{"compound": "Ba6Y2Al4O15", "space_group": "P2/c, monoclinic", "method": "HSE06", "theoretical lowest direct bandgap [eV]": 5.55}
{"compound": "K5Te3", "space_group": "I4/m, tetragonal", "method": "HSE06", "theoretical lowest direct bandgap [eV]": 1.00}
{"compound": "calcium pyrovanadate", "space_group": "P-1, triclinic", "method": "HSE06", "theoretical lowest direct bandgap [eV]": 4.71, "mass density [g cm⁻³]": 3.34, "energy relative to competing phases [meV/atom]": -38, "expt.": "band gap = 2.67 eV (powder, UV-visible absorption edge)"}
{"compound": "manganese(II) arsenate", "space_group": "P21/c, monoclinic", "method": "r²SCAN+U", "theoretical lowest direct bandgap [eV]": 2.39, "theoretical band gap with SOC [eV]": 2.15}
{"compound": "Si2BP", "space_group": "R3m, rhombohedral", "method": "HSE06", "theoretical lowest direct bandgap [eV]": 1.42}
{"compound": "Lu4Hf3O12", "space_group": "P-1", "method": "HSE06", "theoretical lowest direct bandgap [eV]": 6.14}
{"compound": "delafossite AgAlO2", "space_group": "R-3m", "method": "HSE06", "theoretical lowest direct bandgap [eV]": 4.16}
{"compound": "Dy2CuGe4O12", "space_group": "P-1, triclinic", "method": "HSE06", "remark": "4f levels left out", "theoretical lowest direct bandgap [eV]": 4.69}
{"compound": "ScAlTe3", "space_group": "Ama2, orthorhombic", "method": "HSE06", "theoretical lowest direct bandgap [eV]": 1.39}
{"compound": "BaSr2Br6", "space_group": "P-31m, trigonal", "method": "HSE06", "theoretical lowest direct bandgap [eV]": 5.71, "theoretical band gap with SOC [eV]": 5.62}
{"compound": "BaAg2SiTe4", "space_group": "I-42m", "method": "HSE06", "theoretical lowest direct bandgap [eV]": 0.61, "theoretical band gap with SOC [eV]": 0.64}
{"compound": "mercury indium selenide", "space_group": "I-4, tetragonal", "method": "HSE06", "theoretical lowest direct bandgap [eV]": 1.45, "expt.": "band gap = 1.58 eV (experimental column of Table 2)"}
{"compound": "NaAlTiO4", "space_group": "Pmc21", "method": "r²SCANh", "theoretical lowest direct bandgap [eV]": 3.64, "mass density [g cm⁻³]": 3.99, "energy relative to competing phases [meV/atom]": 23}
{"compound": "Ge4As2Te7", "space_group": "R-3m, rhombohedral", "method": "HSE06", "theoretical lowest direct bandgap [eV]": 0.44, "theoretical band gap with SOC [eV]": 0.19}
{"compound": "AgCu2PSe4", "space_group": "I-42m, tetragonal", "method": "HSE06", "theoretical lowest direct bandgap [eV]": 1.25, "theoretical band gap with SOC [eV]": 1.21}
{"compound": "HgCdTeSe", "space_group": "R3m, rhombohedral", "method": "HSE06", "theoretical lowest direct bandgap [eV]": 0.40}